DFT results

Formula & Space group & measured & Functional & Result \\
\hline
TbPaGe₂O₈ & I-4m2 & - & DFT (r2SCAN) & V/N 13.2 Å^3/atom \\
InCl & #63 & InCl (P213): volume 29.56 Å³/atom (diffraction) & r²SCAN+rVV10 & V/N 28.1 Å^3/atom \\
Sc6Ga2CO & Fm-3m & - & DFT (r2SCAN) & interband part of Im ε(ω) at a photon energy of 3 eV 15; interband part of Im ε(ω) at a photon energy of 5 eV 8.4 \\
HfPdAu & #107 & - & DFT (r2SCAN) & average Bader volume per Hf atom 12.8 Å3; average Bader volume per Pd atom 18.6 Å3; average Bader volume per Au atom 21.2 Å3 \\
BaNi$_3$P$_3$ & #223 & - & DFT (r2SCAN) & reflectivity for light of wavelength 450 nm 57 %; reflectivity for light of wavelength 550 nm 65 %; reflectivity for light of wavelength 633 nm 73 %; reflectivity for light of wavelength 650 nm 74 % \\
C$_{11}$H$_8$N$_2$ & #9 & - & hybrid DFT (HSE06) & calculated minimum direct band gap 3.66 eV; calculated fundamental gap including spin–orbit effects 3.44 eV \\
La2Pd2Cu & Immm & - & DFT (r2SCAN) & interband part of Im ε(ω) at a photon energy of 0.5 eV 45; interband part of Im ε(ω) at a photon energy of 0.75 eV 43; interband part of Im ε(ω) at a photon energy of 1 eV 32; interband part of Im ε(ω) at a photon energy of 1.25 eV 23; interband part of Im ε(ω) at a photon energy of 1.5 eV 23; interband part of Im ε(ω) at a photon energy of 2 eV 14 \\
C$_5$H$_{11}$O$_6$P & #2 & - & r²SCAN+rVV10 & nearest-neighbour bond length d(H–O) 1.02 angstrom; nearest-neighbour bond length d(C–H) 1.09 angstrom; nearest-neighbour bond length d(C–O) 1.40 angstrom; nearest-neighbour bond length d(P–O) 1.48 angstrom \\
Ba$_4$Fe$_3$MoO$_{12}$ & #123 & - & r²SCAN+U & heat of formation -2.42 eV atom⁻¹ \\
C$_3$H$_3$O$_2$Br & #36 & - & r²SCAN with spin–orbit coupling & hole-band spin splitting 5 meV; conduction-band spin splitting 2 meV \\
ScCoGa$_4$ & #63 & - & DFT (r2SCAN) & nearest-neighbour bond length d(Co–Ga) 2.31 angstrom; smallest gallium–gallium separation d$_{min}$ 2.58 angstrom; nearest-neighbour bond length d(Sc–Ga) 2.86 angstrom \\
CsIrTaO$_6$ & #74 & - & r²SCAN shifted to the HSE06 gap & refractive index n (λ → ∞) 2.63; high-frequency relative permittivity 6.94; n(589 nm) 2.75; double refraction at long wavelengths 0.393; Δn at 589 nm 0.284; E$_{onset}$ (direct absorption, α = 1/μm) 1.51 eV \\